## rubidium thallium plutonium fluoride RbTlPuF₆ [P-31c]
r2SCAN results
atomic volume: 20.8 Å³/atom

## LuCu3Fe4O12 [Im-3]
r2SCAN+U results
atomic volume: 9.9 Å³/atom
experiment: volume = 9.74 Å³/atom (300 K, diffraction)

## Y₁₂Ni₆Bi intermetallic [Im-3]
r2SCAN results
atomic volume: 24.6 Å³/atom

## Pu2C2Cl [C2/c]
r2SCAN results
atomic volume: 18.1 Å³/atom

## potassium manganese thorium selenide KMnThSe₄ [P2₁/m]
r2SCAN+rVV10 results
atomic volume: 27.4 Å³/atom

## Ti₄Ir₇Sn₆ intermetallic [Im-3m]
r2SCAN results
atomic volume: 17.6 Å³/atom

## C6H5AgN2S [P212121]
r2SCAN+rVV10 results
atomic volume: 12.2 Å³/atom

## silver copper nickel oxide AgCu₃Ni₄O₁₂ [Im-3]
r2SCAN+U results
atomic volume: 9.3 Å³/atom

## TiGeSe3 [P-1]
r2SCAN+rVV10 results
atomic volume: 23.0 Å³/atom

## magnesium palladium antimonide MgPd₂Sb [P4/mmm]
r2SCAN results
atomic volume: 17.2 Å³/atom

## radium manganese uranium oxide Ra₂MnUO₆ [Fm-3m]
r2SCAN+U results
atomic volume: 15.8 Å³/atom

## iron aluminum boride FeAlB [Pmma]
r2SCAN results
atomic volume: 9.7 Å³/atom